AgCo4 (I4/m), under biaxial strain of +3% in the (001) plane, other dimensions fixed
functional: PBEsol+DMFT
calculated energy band gap: 0.00 eV

Pb2NbO4 (I4/mmm), at the lattice parameters of Ba2NbO4
functional: HSE06
calculated energy band gap: 0.00 eV

Au4Ag4Sn (I4/mmm)
functional: HSE06
calculated energy band gap: 0.00 eV

rhombohedral perovskite LaAlO3, applied [0001]–[11-20] shear of +4.5%
functional: HSE12s
calculated energy band gap: 5.03 eV
measured: unstrained LaAlO3 (R-3c): band gap 5.6 eV (single crystal, optical measurement)